Calculated properties

Calculations on Ba2CeMnO5 (Imma) with r2SCAN+U yield a ΔEf of -3.02 eV per atom. Calculations on V5Sb4 (I4/m) with r²SCAN yield a ΔEf of -0.21 eV per atom. Calculations on CsNaSe (P4/nmm) with r2SCAN+rVV10 yield a ΔEf of -1.34 eV per atom. With HSE06, we obtain for Ca3K2O10Si3 (P-1, triclinic) a ΔEf of -2.91 eV per atom. With r2SCAN+rVV10, we obtain for BaLaF5 (C2/c) a ΔEf of -4.39 eV per atom. Calculations on As8S3 (R32, rhombohedral) with r²SCAN yield a ΔEf of -0.06 eV per atom. Calculations on SrWN3 (strontium tungsten nitride) (P1, triclinic) with r²SCAN yield a ΔEf of -0.82 eV per atom. Calculations on AlCuGeTe4 (I-4, tetragonal) with r²SCAN yield a ΔEf of -0.27 eV per atom. Calculations on Er2CoRu3Ge4 (erbium cobalt ruthenium germanide) (P-4m2, tetragonal) with r²SCAN yield a ΔEf of -0.64 eV per atom. With r2SCAN+rVV10, we obtain for B3O6Sb (C2, monoclinic) a ΔEf of -2.32 eV per atom. Calculations on CuZn2GaTe4 (copper zinc gallium telluride) (I-42m, tetragonal) with HSE06+D3 yield a ΔEf of -0.43 eV per atom. With r²SCAN, we obtain for MoTe (molybdenum telluride) (P63/m, hexagonal) a ΔEf of -0.28 eV per atom. Calculations on HfVTc intermetallic (Imma, orthorhombic) with r²SCAN yield a ΔEf of -0.41 eV per atom. With r²SCAN, we obtain for proustite (Ag3AsS3) a ΔEf of -0.17 eV per atom. Measurements on it find a formation enthalpy of -111 kJ/mol (by high-temperature calorimetry). Calculations on Cr3Ir7 (Amm2) with r²SCAN yield a ΔEf of -0.19 eV per atom. With r2SCAN+rVV10, we obtain for Th2OsSn (P4/mmm) a ΔEf of -0.42 eV per atom.